Q: What does r2SCAN meta-GGA give for the Ta-Co-Ag compound Ta4Co7Ag (R-3m)?
A: The volume is 13 Å³/atom.

Q: What does r2SCAN meta-GGA give for NaBaHgBi (F-43m) (+0.5% biaxial strain in the (111) plane)?
A: The volume is 34 Å³/atom.

Task: estimate the DFT (PBEsol) result for the Sc-Hf-Fe compound ScHf2Fe9 (R-3m).
Answer: volume 13 Å³/atom

Task: estimate the GFN1-xTB (tight binding) result for NiSi2 (Fm-3m) (+1.5% biaxial strain in the (001) plane).
Answer: volume 15 Å³/atom
Measurements on unstrained NiSi2 (Fm-3m) find a volume of 13.17 Å³/atom (diffraction).

Task: estimate the r2SCAN meta-GGA result for barium cadmium oxide (BaCdO2) (P4/mmm).
Answer: volume 17 Å³/atom
As measured, BaCdO2 (Pnma) has a volume of 16.86 Å³/atom (diffraction).

Q: What does rev-vdW-DF2 give for Ge4Sb2S7 (R-3m) (-1% uniaxial deformation along [1-100])?
A: The volume is 21 Å³/atom.

Q: What does WC give for Ba2MgB2O6 (R-3m)?
A: The volume is 12 Å³/atom.
In the lab, it shows a volume of 12.38 Å³/atom (diffraction).

Q: What does r2SCAN meta-GGA give for hafnium bismuth phosphide (Hf6Bi2P) (P-62m)?
A: The volume is 21 Å³/atom.

Q: What does SevenNet-0 (machine-learned potential) give for the Y-Sc-Cu compound Y2ScCu9 (R-3m)?
A: The volume is 16 Å³/atom.

Q: What does DFT (PBEsol) give for Mg5ZnSe3Te3 (P3m1) (-0.75% biaxial strain in the (11-20) plane)?
A: The volume is 29 Å³/atom.

Task: estimate the HISS result for the V-Al compound V3Al (P6_3/mmc).
Answer: volume 14 Å³/atom

Q: What does DFT (PBEsol) give for the Ni-In compound Ni2In (Pnma)?
A: The volume is 13 Å³/atom.
As measured, Ni2In (P63/mmc) has a volume of 13.56 Å³/atom (diffraction).